Task: estimate the PBE result for Ba2PbWO6 in I4/m.
Answer: hole effective mass (harmonic mean over directions) 0.417 m₀

Q: What does PBE give for cobalt(II) orthosilicate (Co2SiO4) in Fd-3m (-0.5% (001) biaxial strain)?
A: The average volume per atom is 9.6 Å^3/atom.
As measured, unstrained Co2SiO4 (Pnma) has a volume of 10.54 Å³/atom (diffraction).

Q: What does WC give for LaTi2BiO6 in R32?
A: The calculated E_gap is 0.00 eV.

Task: estimate the LDA result for YAg2InH8 in I-4 (remark: doubtful: it includes the strain energy of another functional's geometry).
Answer: formation energy per atom -0.04 eV atom⁻¹

Task: estimate the r2SCAN+rVV10 result for epsilon-tantalum mononitride in P-62m.
Answer: average volume per atom 11.4 Å^3/atom
As measured, it has a volume of 11.34 Å³/atom (diffraction).

Q: What does GW (G0W0 from PBE) give for rubidium bromide (RbBr) in Pm-3m (-1% (001) biaxial strain)?
A: The calculated direct gap E_g,dir is 7.065 eV.
When unstrained RbBr (NaCl structure, Fm-3m) is measured, the band gap is 7.51 eV.

Task: estimate the MACE-MPA-0 (machine-learned potential) result for AlBC in P-6m2.
Answer: average volume per atom 9.9 Å^3/atom

Task: estimate the r2SCAN result for GeTiO4 in P63mc (in the unit cell of GeSiO4).
Answer: average nearest-neighbor distance 1.638 Å and mean distance between the titanium site and the 4 closest atoms 1.686 Å

Q: What does PBEsol give for ZrNi4Zn in F-43m (+0.8% [001] uniaxial strain)?
A: The calculated E_gap is 0.00 eV.

Q: What does MACE-MPA-0 (machine-learned potential) give for Ni3Cu5 in Cm?
A: The frequency of the lowest Γ-point optical mode (negative values denote imaginary frequencies) is 116.1 cm⁻¹.

Q: What does LDA give for MnVAs2Br2 in Pm?
A: The largest single-site spin moment (m_max) is 1.463 Bohr magnetons.

Task: estimate the PBE result for MgZnSe2 in P3m1 (+0.8% biaxial strain in the (0001) plane) (remark: without LO-TO splitting).
Answer: top zone-centre optical mode 278 cm⁻¹

Q: What does LDA give for CuSbF2Br2 in P4mm?
A: The average DOS within approximately ±0.2 eV of the Fermi level is 0.116 states/eV per atom.

Task: estimate the MACE-MPA-0 (machine-learned potential) result for yttrium platinum bismuthide (YPtBi) in F-43m.
Answer: isotropic aggregate V_P 3.518 km s⁻¹, transverse elastic wave velocity in the polycrystal 1.800 km s⁻¹ and θ_D from elastic constants 204.0 K
Measurements on it find a Debye temperature of 222 K (single crystal, calorimetric, relaxation calorimetry).

Q: What does PBEsol give for HfSiC2 in Cm (remark: doubtful)?
A: The conduction-band effective mass is 0.71 m₀.

Q: What does GLLB-SC give for ordered Ge0.125Si0.875 in Amm2 (P = 3 GPa)?
A: The calculated direct gap E_g,dir is 0.945 eV.